Computed values

- RbNa₂NpI₆ [R3]: r2SCAN+rVV10 volume 42.4 Å3/atom
- La₂In₃Sn₃ [Pmmm]: r2SCAN volume 27.4 Å3/atom
- YPd2F8 [C2/m]: r2SCAN volume 14.5 Å3/atom
- OsB₂ (osmium diboride) [P6₃/mmc]: r2SCAN volume 9.0 Å3/atom; vs observed: OsB2 (Pmmn): volume 9.14 Å³/atom (diffraction)